DFT results

Calculations on SrEr2O4 [Pnma] with r²SCAN yield a volume of 14.2 Å³ per atom.
Calculations on the (111) surface of titanium molybdenum boride (TiMoB2) [Amm2] (slab: large) with r²SCAN yield an adsorption energy of C by r2SCAN of 0.62 eV, an adsorption energy of O by r2SCAN of -1.84 eV and an adsorption energy of C less that of O by r2SCAN of 2.457 eV.
With r²SCAN, we obtain for intermetallic La2AuZn3 [Fmmm] a formation energy of -0.55 eV per atom.
With r²SCAN, we obtain for intermetallic TiPt12In3 [P4/mmm] a magnetic moment of 0.00 μB per atom.
Calculations on Al3AgAs2Se2 [P-4m2] with the study of doping limits (r²SCAN, against HSE06's band edges) yield a n-type doping limit below the conduction-band bottom of 0.98 eV, a p-type doping limit above the valence-band top of 0.34 eV and a higher doping limit of 0.98 eV.
Calculations on copper scandium sulfide (CuScS2) [P3m1] with r²SCAN+rVV10 yield a computed band gap of 1.05 eV. In the lab, it shows a band gap of 2.05 eV (powder, diffuse reflection spectroscopy).
With r²SCAN+rVV10, we obtain for lithium gold sulfide (LiAuS) [Fddd] a bulk modulus of 46 GPa.
With the study of doping limits (r²SCAN, against HSE06's band edges), we obtain for Cu2S [P43212] a n-type doping limit below the conduction-band bottom of 0.63 eV and a p-type doping limit above the valence-band top of -0.16 eV.